RbNa2AuO2 (Pnnm): calculated and measured properties

Volume
- calculated, LDA+U: 17.65 Å³/atom
- calculated, hybrid DFT (HSE06): 19.17 Å³/atom
- calculated, DFT (PBE): 19.87 Å³/atom
- calculated, DFT (PBEsol): 18.8 Å³/atom
- calculated, DFT (r2SCAN): 18.78 Å³/atom
- calculated, r²SCANh: 18.69 Å³/atom
- calculated, the RPA on the volume (on PBEsol's orbitals): 18.95 Å³/atom
- calculated, MACE-MPA-0 (machine-learned potential): 19.83 Å³/atom
- calculated, PET-OMat-S (machine-learned potential): 19.81 Å³/atom
- measured: 18.90 Å³/atom (diffraction)